Crystal; Symmetry; System; Method; Result; lab value
hexagonal Ni6In2BiSb; P-6m2, hexagonal; -; r²SCAN; "cell parameter a 4.203 Å; c lattice constant 10.32 Å"; -
monoclinic ordered GaP0.375As0.5Sb0.125; Pm, monoclinic; tin at the arsenic position (SnAs) (site 2 of 4), 1 of 8 replaced; r²SCAN; "cell parameter a 6.980 Å; unit-cell parameter b 3.972 Å; c lattice constant 13.37 Å; average bond length at the dopant site (4 nearest neighbors) 2.561 Å; change in cell volume per atom 1.558 %"; -
monoclinic Y2ZnO4; C2/m, monoclinic; mercury at the zinc position (HgZn), 1 of 4 replaced; HSE06; "cell parameter a 13.39 Å; unit-cell parameter b 3.557 Å; c lattice constant 9.790 Å; average bond length at the dopant site (2 nearest neighbors) 1.961 Å; change in cell volume per atom 1.188 %"; -
V2MoO6; P42/mnm; -; GGA-PBEsol; "cell parameter a 4.663 Å; c lattice constant 8.228 Å; theoretical density 5.454 g/cm^3; avg. NN distance rNN 1.910 Å; minimum nearest-neighbour distance 1.880 Å"; -
monoclinic ordered Ba0.25Sr0.5Ca0.25Te; P2/m, monoclinic; -; HSE06; "cell parameter a 8.223 Å; unit-cell parameter b 4.748 Å; c lattice constant 8.227 Å"; -
WMo5N6; R32; -; r²SCAN; "cell parameter a 4.958 Å; c lattice constant 17.07 Å"; -
orthorhombic Rb2CuVS4; Fddd, orthorhombic; -; HSE06; "cell parameter a 5.461 Å; unit-cell parameter b 13.57 Å; c lattice constant 23.79 Å; theoretical density 3.115 g/cm^3; avg. NN distance rNN 2.483 Å; minimum nearest-neighbour distance 2.149 Å"; a = 5.448, b = 13.31, c = 23.431 Å (X-ray diffraction, on the paper's own axes)
monoclinic K2Mg3SiP4; C2, monoclinic; -; r²SCAN; "cell parameter a 5.907 Å; unit-cell parameter b 13.88 Å; c lattice constant 5.919 Å"; -
orthorhombic Co6Al5Ge; Cmmm, orthorhombic; copper at the cobalt position (CuCo) (14-fold site), 5.56% Cu substitution; r²SCAN; "cell parameter a 4.030 Å; unit-cell parameter b 12.08 Å; c lattice constant 5.679 Å; average bond length at the dopant site (14 nearest neighbors) 2.652 Å; change in cell volume per atom 1.160 %"; -
orthorhombic Sn4Sb3Te; Cmmm, orthorhombic; selenium at the tellurium position (SeTe), 1 of 4 replaced; r²SCAN; "cell parameter a 8.735 Å; unit-cell parameter b 12.35 Å; c lattice constant 4.335 Å; average bond length at the dopant site (6 nearest neighbors) 3.049 Å; change in cell volume per atom -0.989 %"; -
CeCo4B4-type YRh4B4; -; nitrogen at the boron position (NB), 1 of 16 replaced; r²SCAN; "cell parameter a 5.339 Å; c lattice constant 7.392 Å; average distance from the dopant site to its nearest neighbor 1.397 Å; change in cell volume per atom 0.817 %"; -
Fe2Ir4GaAl; P4/mmm; Co substituting for Ir, 1 in 16; GGA-PBEsol; "cell parameter a 4.215 Å; c lattice constant 5.964 Å; average bond length at the dopant site (8 nearest neighbors) 2.527 Å; change in cell volume per atom -0.878 %"; -